CrSi2 [P6422]; r²SCAN; lowest optical phonon at the zone centre (negative if imaginary) 209.3 cm⁻¹
HfGeN2 [P4/mmm]; PET-MAD-S 1.6 (machine-learned potential); lowest optical phonon at the zone centre (negative if imaginary) -227.6 cm⁻¹
C3Si [P-4m2]; RPBE; lowest optical phonon at the zone centre (negative if imaginary) 473.2 cm⁻¹; mean electronic relative permittivity 7.194
Zn2InAl3O8 [Cm]; MACE-MPA-0 (machine-learned potential); lowest optical phonon at the zone centre (negative if imaginary) 96.92 cm⁻¹
KScNb2O6 [P4/mmm]; GGA-PBEsol; lowest optical phonon at the zone centre (negative if imaginary) -167.6 cm⁻¹
TiPt2NiSi4 [Pm]; PET-OMat-S (machine-learned potential); lowest optical phonon at the zone centre (negative if imaginary) 83.11 cm⁻¹
rutile (TiO2), biaxial ε∥ = +0.75%, (001) plane; Buckingham (force field); lowest optical phonon at the zone centre (negative if imaginary) 155.8 cm⁻¹
CuGaSTe [R3m]; PET-MAD-S 1.6 (machine-learned potential); lowest optical phonon at the zone centre (negative if imaginary) 54.13 cm⁻¹
GeSiO4 [Cmmm]; PET-MAD-S 1.6 (machine-learned potential); lowest optical phonon at the zone centre (negative if imaginary) 199.6 cm⁻¹
TiSiC2 [P3m1]; GGA-PBE; lowest optical phonon at the zone centre (negative if imaginary) 49.77 cm⁻¹; mean electronic relative permittivity 12.77; long-wavelength refractive index (mean over directions) 3.574
GaAlN2 [P-6m2]; LDA; lowest optical phonon at the zone centre (negative if imaginary) -288.6 cm⁻¹; mean electronic relative permittivity 5.391; vs experimental value: Al0.5Ga0.5N (alloy, P63mc): electronic permittivity = 4.4 (film, in the basal plane, infrared ellipsometry)
Al3In [I4/mmm], biaxial ε∥ = +1%, (001) plane; GGA-PBEsol (remark: doubtful: the k-mesh, or the interpolation on it, may be too coarse); lowest optical phonon at the zone centre (negative if imaginary) 130.7 cm⁻¹
rock-salt AgCl [Fm-3m], -1% biaxial strain in the (001) plane; LDA; lowest optical phonon at the zone centre (negative if imaginary) 112.2 cm⁻¹; mean electronic relative permittivity 5.800; long-wavelength refractive index (mean over directions) 2.408; birefringence (extraordinary less ordinary index) -0.037; vs experimental value: unstrained AgCl (Fm-3m): electronic permittivity = 4, refractive index = 2 (infrared)
delafossite CuInO2 [R-3m]; MACE-MPA-0 (machine-learned potential); lowest optical phonon at the zone centre (negative if imaginary) 112.0 cm⁻¹
rutile GeO2 [P42/mnm]; LDA; lowest optical phonon at the zone centre (negative if imaginary) 154.0 cm⁻¹; mean electronic relative permittivity 4.272; long-wavelength refractive index (mean over directions) 2.067; vs experimental value: electronic permittivity = 4.4 (along c), refractive index = 2.05 (tetragonal, rutile)
B2 RuAl [Pm-3m], -2% biaxial strain in the (001) plane; MACE-MPA-0 (machine-learned potential); lowest optical phonon at the zone centre (negative if imaginary) 302.5 cm⁻¹